Calculated properties

Zn<sub>3</sub>Cu (space group I4/mmm), on the lattice of Au3Cu / r²SCAN / frequency of the lowest Γ-point optical mode (negative values denote imaginary frequencies): 59.13 cm^-1
Pt<sub>3</sub>S<sub>2</sub>O<sub>2</sub>Te<sub>2</sub> (space group Cm) / r²SCAN / shear sound speed (polycrystalline): 1.854 km s⁻¹ / elastic Debye temperature θ<sub>D</sub>: 233.5 K
wolframite indium niobate / r²SCAN (remark: without LO-TO splitting) / highest-frequency Γ mode without LO–TO splitting: 807 cm^-1 [lab value: highest zone-centre phonon 817 cm⁻¹ (powder, Raman spectroscopy)]
Co<sub>3</sub>PtSi<sub>8</sub> (space group Pm-3m) / HISS / V/N: 12.9 A^3/atom
Sc<sub>2</sub>SnTe (space group R3m) / revTPSS / E<sub>form</sub>: -0.87 eV/atom
B2PAs (space group P-4m2), at 16 GPa / SOGGA11 (remark: without LO-TO splitting) / highest-frequency Γ mode without LO–TO splitting: 824 cm^-1
BN (boron nitride) (space group P-6m2) / HSE12 / computed E<sub>gap</sub>: 6.07 eV [lab value: optical gap 6.04 eV (deep-UV cryogenic micro-photoluminescence of the exciton)]
MgZn<sub>2</sub>S<sub>3</sub> (space group P-4m2) / r²SCAN (remark: without LO-TO splitting) / highest-frequency Γ mode without LO–TO splitting: 413 cm^-1
RbNaPtC<sub>2</sub> (space group P3m1) / PET-MAD-S 1.6 (machine-learned potential) / bulk modulus B<sub>0</sub>: 43 GPa
Mo<sub>3</sub>Ru (space group Immm), on the lattice of Nb3Ru / GGA-PBEsol / density of states within about 0.2 eV of the Fermi energy: 1.045 states/eV per atom / Fermi velocity averaged over the Fermi surface: 3.753 10⁵ m/s / directionally averaged bare plasma frequency: 5.580 eV / direction-averaged ρλ: 7.632 10⁻¹⁶ Ω m²
ordered MgSb<sub>1.5</sub>As<sub>0.5</sub> (space group C2) / optB86b-vdW / hole eff. mass (directional harmonic avg.): 0.180 mₑ / E<sub>mix</sub> (ref. MgAs<sub>2</sub> and MgSb<sub>2</sub>, both I4122): 3.256 meV per atom
NaAg<sub>3</sub>ZrS<sub>4</sub> (space group P-43m) / MACE-MPA-0 (machine-learned potential) / E<sub>form</sub>: -0.75 eV/atom